First-principles data

At the r²SCAN+rVV10 level, orthorhombic LiTlMg2Zn4S8 (Pmn21) shows a bulk modulus K of 63 GPa.

According to r²SCAN+rVV10, monoclinic potassium zirconium tin telluride (K2ZrSnTe4) (P2/c) has a ΔE_f of -1.01 eV/atom.

According to the study of a defect (r²SCAN, against HSE06's band edges, with one trapped carrier's self-interaction removed), a calcium dopant on a lanthanum site (Ca_La) in cubic lanthanum magnesium sulfide (La2MgS4) (Fd-3m) has an E_f(defect) at E_F = (E_V + E_C)/2 for the most favorable chemical potentials of 0.64 eV.

At the DD-r²SCANH with spin-orbit coupling level, monoclinic strontium calcium aluminum nitride (SrCa2Al2N4) (Cc) shows a lowest direct band-to-band transition energy minus band gap in DD-r2SCANH of 0.00 eV.

At the r²SCAN level, trigonal aluminum vanadium nitride (Al38VN39) (P31m) (remark: the magnetic order is undecided) shows a magnetic moment per atom of 0.03 μB/atom.

At the HSE06 level, orthorhombic strontium nickelate (SrNiO3) (Pnma) shows a calculated minimum direct band gap of 3.34 eV.

According to r²SCAN+rVV10, orthorhombic Rh5AgIn6 intermetallic (Pmmm) has a ΔE_f of -0.42 eV/atom.

At the HSE06 level, tetragonal YBi2O4Cl (P4/mmm) shows a ΔE_f of -2.06 eV/atom.

At the r²SCAN level, trigonal hafnium zirconium thallium boride (HfZrTlB2) (P-3m1) shows a ΔE_f of -0.61 eV/atom.

At the GW (G0W0 from r²SCAN) level, monoclinic lithium magnesium aluminum sulfide (Li2MgAl2S5) (P21) shows a calculated E_g of 5.93 eV.

According to r²SCAN+rVV10, monoclinic lithium carbide (Li4C3) (C2/m) has a calculated E_g of 0.62 eV.

At the r²SCAN+D4 level, triclinic U2B2O8(SeO3) (P-1) shows an atomic volume of 14.4 Å^3/atom.

When B2O3 (P3121) is measured, the volume is 9.05 Å³/atom (diffraction). According to optB86b-vdW, rhombohedral boron oxide (B2O3) (R-3) has an atomic volume of 10.5 Å^3/atom.

According to RPBE, the (001) facet of orthorhombic magnesium nickel boride (Mg2NiB6) (Pbam) has an E_ad of C using RPBE of 4.53 eV.

At the r²SCAN level, orthorhombic Y3Pa3Ge2Si9 (Pmm2) shows a mass density of 6.79 g cm⁻³, an E_hull (compound itself excluded from the hull) of 26 meV/atom, a cohesive energy per atom of 5.38 eV/atom and a DOS at E_F of 0.70 per eV per atom.

At the r²SCAN level, GaAl3N4 (Pmn21) shows a mass density of 4.03 g cm⁻³, an E_hull (compound itself excluded from the hull) of 2 meV/atom and a cohesive energy per atom of 5.48 eV/atom.

At the r²SCANh level, perovskite ScVO3 shows an E_g (r2SCANh) of 1.90 eV and a difference between the direct and fundamental band gaps (r2SCANh) of 0.03 eV.

At the r²SCAN level, tetragonal Co2Ni5Al intermetallic (I4/mmm) shows a bulk modulus K of 208 GPa.

According to r²SCAN, the (110) facet of cubic zirconium ruthenium telluride (ZrRuTe) (F-43m) (remark: on (110), next to Ru and Zr) has a final-state energy for CH4 dissociation onto adjacent sites (r2SCAN) of -0.35 eV.

At the r²SCAN+U+rVV10 level, monoclinic iron chromium oxide (Fe2Cr2O9) (C2/c) shows a bulk modulus K of 10 GPa.

According to r²SCAN, W4C3O2 (R-3m) has a mass density of 13.52 g cm⁻³, an E_hull (compound itself excluded from the hull) of 16 meV/atom, a cohesive energy per atom of 7.51 eV/atom and a DOS at E_F of 0.09 per eV per atom.

According to r²SCAN, cubic silver tantalum oxide (Ag3Ta4O12) (Im-3) has an atomic volume of 12.4 Å^3/atom.

At the r²SCAN+rVV10 level, rhombohedral tantalum molybdenum gallium carbide (Ta3MoGa2C3) (R3m) shows a mass density of 11.32 g cm⁻³, an E_hull (compound itself excluded from the hull) of 28 meV/atom, a cohesive energy per atom of 7.17 eV/atom and a DOS at E_F of 0.29 per eV per atom.

At the the study of adsorption in BEEF-vdW (on RPBE's structures) level, the (100) facet of tetragonal silver magnesium cadmium telluride (AgMg8Cd7Te16) (P-4) (slab: large) shows a BEEF-vdW ensemble uncertainty in the Cl adsorption energy of 0.18 eV.